formula, symmetry, theory, result, expt.
K3O(NO2), I4cm, PBE, V/N 20.2 Å3/atom, volume 19.74 Å³/atom (diffraction)
rhombohedral BiAlO3, R3c, HSE06+D3, formation energy per atom -2.20 eV atom⁻¹, -
Fe17Al12Si11, P4/mmm, r²SCAN, formation energy per atom -0.23 eV atom⁻¹, -
W2Mn2FeB5, Cmcm, r²SCAN, volumetric mass density 10.46 g/cc; cohesion energy 6.16 eV atom⁻¹; total DOS at the Fermi energy 0.427 per eV per atom, -
SrCu2SnSe4, Ama2, r²SCAN, formation energy per atom -0.83 eV atom⁻¹, -
EuNbO4, R-3m, r²SCAN, V/N 11.6 Å3/atom, -
Ti3W2Mo4C9, R-3m, HSE06, calculated E_g 0.00 eV, -
alpha-cristobalite GeO2, P41212, PBE, V/N 15.8 Å3/atom, GeO2 (P42/mnm): volume 9.26 Å³/atom (diffraction)